DFT results

When Ga6PN5 (P31m) is calculated with DFT (r2SCAN), the enthalpy of formation is -0.51 eV per atom.

When InGaTe5 (I-4) is calculated with PET-MAD-S 1.6 (machine-learned potential), the enthalpy of formation is -0.32 eV per atom.

We ran DFT (PBE) on Al3PAs2 (Imm2) and found that its enthalpy of formation is -0.53 eV per atom.

When a sheet of NbWSe4 (Cm) (1 layer) is calculated with PBE+D3(BJ), the enthalpy of formation is -0.57 eV per atom.

When a two-dimensional crystal of alpha-GeSe (Pnma) (1-layer slab) is calculated with DFT (r2SCAN) (remark: doubtful: it includes the strain energy of another functional's geometry), the enthalpy of formation is -0.13 eV per atom.

When CuSnO2 (P4mm) is calculated with DFT (LDA) (remark: doubtful: it includes the strain energy of another functional's geometry), the enthalpy of formation is -1.08 eV per atom.

When Sn3GeTe2Se2 (Cm) is calculated with DFT (PBEsol), the enthalpy of formation is -0.29 eV per atom.

We ran DFT (PBE) on Hf3ZrN4 (Pm-3m) and found that its enthalpy of formation is -1.76 eV per atom.

When Mn2GaAl (Pmmm) is calculated with DFT (r2SCAN) (remark: doubtful: it includes the strain energy of another functional's geometry), the enthalpy of formation is -0.27 eV per atom.

When AlGaCl6 (C2) is calculated with PET-OMat-S+D3(BJ) (machine-learned potential), the enthalpy of formation is -1.60 eV per atom.

We ran DFT (PBE) on ordered InP0.6Sb0.4 (R3m) (remark: doubtful: it includes the strain energy of another functional's geometry) and found that its enthalpy of formation is -0.12 eV per atom.

When Pd2SiGe (Pmc21) is calculated with DFT (PBEsol), the enthalpy of formation is -0.55 eV per atom.

When PdAuSn8 (C222) is calculated with vdW-DF-cx (remark: doubtful: it includes the strain energy of another functional's geometry), the enthalpy of formation is -0.17 eV per atom.

We ran DFT (PBE) on CoNi3Ge2Si2 (Pm) and found that its enthalpy of formation is -0.40 eV per atom.

We ran DFT (PBE) on ordered CdSn0.5Ge0.5O3 (R3) (remark: doubtful: it includes the strain energy of another functional's geometry) and found that its enthalpy of formation is -1.32 eV per atom.

We ran PET-MAD-S 1.6 (machine-learned potential) on Si2GeN4 (I-42d) and found that its enthalpy of formation is -0.86 eV per atom.

We ran DFT (LDA) on YScInN3 (I4mm) (remark: doubtful: it includes the strain energy of another functional's geometry) and found that its enthalpy of formation is -1.47 eV per atom.

When ordered TiTa0.5Nb0.5Si4 (C222) is calculated with PET-OMat-S (machine-learned potential), the enthalpy of formation is -0.54 eV per atom.

We ran DFT (PBEsol) on HfGeTi2O8 (I-4m2) and found that its enthalpy of formation is -2.57 eV per atom.

When B1 LiCl is calculated with TPSS (remark: doubtful: it includes the strain energy of another functional's geometry), the enthalpy of formation is -1.87 eV per atom. Experiment gives it a formation enthalpy of -2.117 eV/atom (compiled standard enthalpy).

We ran SevenNet-0 (machine-learned potential) on ordered GaAs0.8Sb0.2 (R3m) and found that its enthalpy of formation is -0.29 eV per atom.

When ordered In0.5Ga0.5S0.5Se0.5 (P-6m2) is calculated with PBEsol+D3(BJ) (remark: doubtful: it includes the strain energy of another functional's geometry), the enthalpy of formation is -0.57 eV per atom.

We ran PET-OMat-S (machine-learned potential) on beta-WP2 and found that its enthalpy of formation is -0.37 eV per atom.

When ordered Pt3Li3ZnSn0.5Ge0.5 (Fmm2) is calculated with DFT (r2SCAN) (remark: doubtful: it includes the strain energy of another functional's geometry), the enthalpy of formation is -0.48 eV per atom.

When Zn2HfO4 (Fd-3m) is calculated with MACE-MPA-0 (machine-learned potential), the enthalpy of formation is -2.29 eV per atom.

When CoNiSi4 (P4/mmm) is calculated with DFT (PBE) (remark: doubtful: it includes the strain energy of another functional's geometry), the enthalpy of formation is -0.43 eV per atom.

We ran MACE-MPA-0 (machine-learned potential) on ordered Hf0.25Zr0.5Ti0.25N (R3m) and found that its enthalpy of formation is -1.75 eV per atom.

When LaBiAl2O6 (P42/mcm) is calculated with DFT (PBEsol), the enthalpy of formation is -2.82 eV per atom.

We ran DFT (PBE) on a two-dimensional crystal of Sn2GeSb6Te12 and found that its enthalpy of formation is -0.14 eV per atom.

When ordered LiTa0.5Nb0.5S3 (R3) is calculated with MACE-MPA-0 (machine-learned potential), the enthalpy of formation is -0.91 eV per atom.

We ran DFT (PBEsol) on SiGeN2O (P2_1) (remark: doubtful: it includes the strain energy of another functional's geometry) and found that its enthalpy of formation is -1.12 eV per atom.

We ran DFT (r2SCAN) on chalcopyrite AgInSe2 (I-42d) (remark: doubtful: it includes the strain energy of another functional's geometry) and found that its enthalpy of formation is -0.53 eV per atom. In the lab, AgInSe2 (I-42d) shows a formation enthalpy of -241.8 kJ/mol.